At the GGA-PBEsol level, a neutral Fe vacancy in TiFeSi (P-62m) (27-atom cell, from the pure elements) shows a formation energy of 1.72 eV.
At the DFT-LDA level, the (100) surface of Ag2TeS (Cmc21) (4.4 Å film) (remark: doubtful: it includes the strain energy of another functional's geometry) shows a surface energy per unit area of 0.48 J/m^2.
According to r²SCAN, a (110)-oriented surface of V2MoCr intermetallic (Fm-3m) (10.5 Å thick film) has an average distance from each atom to its closest neighbor of 2.523 Å, a film thickness t from the outermost nuclear positions of 8.472 Å and a separation of the closest pair of atoms of 2.489 Å.
At the DFT-LDA level, Pb substituting for As in Ti2NiAs (P-1) (1 in 8) shows a density of states N(E) averaged over approximately EF ± 0.4 eV of 0.927 states/eV per atom.
At the GGA-PBEsol level, CuO4Se (C2/c) shows a theoretical energy of the lowest unoccupied state relative to the highest occupied state of 0.600 eV.
Experimentally, Ba2BiTaO6 (R-3) has a band gap of 3.2 eV (film, 40 nm, optical absorption). According to HSE, Ru incorporated on the Bi sublattice in Ba2BiTaO6 (barium bismuth tantalum oxide) (C2/m) (1 in every 4 substituted) has a theoretical largest Eg near the Fermi energy of 1.878 eV, a theoretical energy of the lowest unoccupied state relative to the highest occupied state of 1.878 eV, a M_tot per cell of 1 μ_B and a largest on-site spin moment of 0.697 μ_B.
According to r²SCAN, a (10-11)-oriented surface of BaMg2Ag2Ga2 intermetallic (R-3m) (11.6 Å thick film) has a surface energy per unit area of 0.97 J/m^2.
According to HSE, neutral Si on the Ni site in Hf4NiSi (hafnium nickel silicide) (P4/mcc) (24-atom supercell, referenced to the pure elements) (remark: doubtful: it includes the strain energy of another functional's geometry) has a formation energy of -1.47 eV.
At the r2SCAN+rVV10 level, Bi incorporated on the Ge sublattice in GeO5SnSr (C2/c) (1 in every 4 substituted) shows an energy of substitution of 4.21 eV.
According to PET-MAD-S 1.6 (machine-learned potential), LaY5Sb6 (C2/m) has a B0 of 56 GPa.
According to HSE, Mg7BiTe8 (magnesium bismuth telluride) (P-4m2) (well-separated dopants) has a theoretical largest Eg near the Fermi energy of 1.313 eV, a M_tot per cell of 2 μ_B and a largest on-site spin moment of 0.245 μ_B.
At the DFT-LDA level, a (11-20)-oriented surface of AgSb3 (silver antimonide) (R-3m) (12.6 Å thick film) shows a work function φ of 4.59 eV.